DFT results

orthorhombic Li$_{2}$S$_{2}$O$_{7}$ (Pnma, No. 62) | derived from DFT (r²SCAN) | E$_{g}$ (r2SCAN starting point of G0W0) 6.57 eV
triclinic Li$_{2}$Mo$_{3}$S$_{4}$ (P1, No. 1), (0 0 1) slab | r²SCAN+rVV10 | surface energy σ 0.71 J/m2
hexagonal V$_{2}$RuN (P6$_{3}$/mmc, No. 194) | r²SCAN | formation enthalpy -0.80 eV/atom
monoclinic ZnNi$_{4}$O$_{5}$ (C2/m, No. 12) | r²SCAN | formation enthalpy -1.23 eV/atom
cubic FeIr$_{10}$B$_{3}$ (Fm-3m, No. 225) | r²SCAN | bulk modulus 323 GPa
monoclinic Ca(SCN)$_{2}$ (C2/c, No. 15) | the RPA on formation and cohesion (on r²SCAN's orbitals) | RPA formation energy -0.49 eV/atom | cohesive energy in the random-phase approximation 4.89 eV/atom
trigonal Ta$_{3}$Mn$_{7}$FeAl (P3m1, No. 156) | r²SCAN | volumetric mass density 9.98 g/cm3 | energy relative to competing phases 80 meV per atom | cohesive energy (E$_{coh}$) 4.62 eV/atom | electronic DOS g(E$_{F}$) 0.63 per eV per atom
LaPd2Ga3 (P6/mmm), compare: mixture | BEEF-vdW | E$_{f}$ (BEEF-vdW) -0.727 eV/atom | standard deviation σ$_{BEEF}$ of the formation energy E$_{f}$ 0.092 eV/atom | spread in the energy relative to the mixture of competing phases 28 meV per atom | ensemble probability of stability against decomposition into its competing phases 29 %
HfPtGa (Pnma) | r²SCAN | shear modulus 59.7 GPa | Young's modulus (Y) 161 GPa
monoclinic Hf$_{2}$TiN$_{2}$ (C2/m, No. 12), (0 1 0) slab | r²SCAN | work function 3.39 eV
rhombohedral CdTiO$_{3}$ | HSE06 | calculated direct gap E$_{g}$^dir 4.76 eV; vs experiment: CdTiO3 (R-3): band gap 3.98 eV (film, 125.07 nm, UV-Vis transmission)
monoclinic ZrSnO$_{4}$ (P2/c, No. 13), (1 1 1) slab | r²SCAN | ionization potential 7.20 eV